Calculated properties

Formula, Symmetry, Case, measured, Theory, Remark, Result
C-type scandia, -, "tin at the scandium position (Sn(Sc)) (site 2 of 2), substituted fraction x = 1/16", undoped Sc2O3 (Ia-3): band gap = 6.0 eV (approximate), HSE06 hybrid DFT, -, calculated widest DOS gap near the Fermi level E_F 3.767 eV; calculated ε(lowest unoccupied) − ε(highest occupied) 1.111 eV; net magnetic moment of the simulation cell (spin only) 1 μ_B; largest single-site spin moment (m_max) 0.234 μ_B
IrGe4, Ccce, "(001) facet, film thickness 8.5 Å", -, HSE06 hybrid DFT, -, work function 4.58 eV
Pd2ZrSb, P63/mmc, "germanium at the antimony position (Ge(Sb)), substituted fraction x = 1/8", -, DFT-LDA, -, density of electronic states g(E) within roughly 0.4 eV on either side of the Fermi level 0.555 states/eV per atom
Al2La8Ge, C2/m, "(001) facet, film thickness 6.7 Å", -, r2SCAN meta-GGA, -, density of electronic states g(E) within roughly 0.2 eV on either side of the Fermi level 1.085 states/eV per atom
Ni4Ti3Si4, C2/m, "neutral titanium-on-nickel antisite defect (Ti(Ni)), 33-atom simulation cell, with respect to the elemental phases", -, DFT (PBEsol), -, defect formation energy 2.04 eV
InAu4Sc2Mg, -, "(11-20)-oriented film, slab thickness ca. 12 Å, Miller indices {110} referred to the underlying cubic lattice", -, DFT (PBEsol), -, work function 4.06 eV
aluminum tribromide (AlBr3), C2/m, -, "AlBr3 (P21/c): volume = 34.16 Å³/atom (293 K, diffraction)", HSE06+D3, -, mean atomic volume 28.1 Å³ per atom
MnTi2Ba3O9, P-3m1, "neutral oxygen vacancy defect (Vac(O)) (next to 2 Ti), 45-atom simulation cell", -, DFT (PBEsol), -, net magnetic moment of the simulation cell (spin only) 9 μ_B; largest single-site spin moment (m_max) 3.178 μ_B
MoSSe, Pnnm, "bromine at the selenium position (Br(Se)), substituted fraction x = 1/8", "MoSSe (Janus 1H monolayer, P3m1): optical gap = 1.75 eV (monolayer, 77 K, photoluminescence)", HSE06+D3(BJ), -, calculated widest DOS gap near the Fermi level E_F 0.425 eV; calculated ε(lowest unoccupied) − ε(highest occupied) 0.000 eV; net magnetic moment of the simulation cell (spin only) 1 μ_B; largest single-site spin moment (m_max) 0.410 μ_B
InCuPdRh, F-43m, "neutral indium vacancy defect (Vac(In)), 32-atom simulation cell, with respect to the elemental phases", -, DFT (PBEsol), doubtful, defect formation energy 3.69 eV
PbAgLa, -, "(11-20)-oriented film, approximately 7 Å thick, with Mg on the outermost Ag sites", -, r2SCAN meta-GGA, -, work function 3.54 eV
Sn2Si5Ge7, P1, "neutral silicon-on-tin antisite defect (Si(Sn)) (site 1 of 2), 28-atom simulation cell, with respect to the elemental phases", -, r2SCAN+rVV10, -, defect formation energy -0.11 eV
IrRhNi2Al4, P4/mmm, "(110) surface, 6.2 Å film", -, HSE06 hybrid DFT, -, calculated energy band gap 0.00 eV
WAs4, C2/c, -, -, DFT-LDA, -, density of electronic states g(E) within roughly 0.4 eV on either side of the Fermi level 0.315 states/eV per atom
W2VSi6, Immm, -, -, DFT (PBEsol), -, formation energy from the elements -0.47 eV atom⁻¹
tantalum diselenide (TaSe2), -, "tellurium at the selenium position (Te(Se)) in a sheet, substituted fraction x = 1/24", -, HSE06 hybrid DFT, -, work function 5.52 eV